formula & symmetry & system & theory & remark & result & lab value \\
\hline
HgZnS2 & P63mc & cell parameters taken from HgZnSe2 & Stillinger-Weber (force field) & - & shear modulus (Hill average) 28.88 GPa; Young's modulus (Hill average) 73.57 GPa; elastic constant C11 96.66 GPa; elastic constant C12 37.16 GPa; elastic constant C13 30.42 GPa; elastic constant C33 97.84 GPa & - \\
perovskite CdTiO3 & Pnma & uniaxial strain ε = -1.6% along [001] & r2SCAN & - & volume 11 Å³ per atom & unstrained CdTiO3 (Pna21): volume 11.03 Å³/atom (diffraction) \\
Al3GaBP5 & Cm & - & r2SCAN & - & volume 18 Å³ per atom & - \\
MgHg3SSe3 & P3m1 & - & PBEsol & - & bulk modulus 52 GPa & - \\
Pt2NiPdTe8 & P-1 & - & HSE12 & - & calculated band gap 0.0 eV & - \\
Cu3SbTe4 & P-43m & - & r2SCAN & - & volume 28 Å³ per atom & - \\
AlBiO3 & C2/m & +2% biaxial strain in the (001) plane & PET-OMat-S+D3(BJ) (machine-learned potential) & - & volume 12 Å³ per atom & - \\
HfW2CrN2 & P4mm & cell parameters taken from TiW2CrN2 & PBEsol+DMFT & - & largest lasting moment of a d shell in the paramagnet 0.000 μB; largest instantaneous moment of a d shell 1.784 μB; mass enhancement of the quasiparticles 1.034 & - \\
CuAg2In2 & P-3m1 & - & BLYP & - & density of states within about 0.2 eV of the Fermi level 0.246 states/eV per atom & - \\
BiMoN2 & R-3m & - & RPA@r2SCAN & doubtful: it includes the strain energy of another functional's geometry & formation energy 0.4 eV per atom & - \\
CdPb4Se5 & I4/mmm & under biaxial strain of -1% in the (110) plane & HSE06 & - & volume 28 Å³ per atom & - \\
Mn5Al6 & Immm & - & HSE03 & - & calculated band gap 0.0 eV & - \\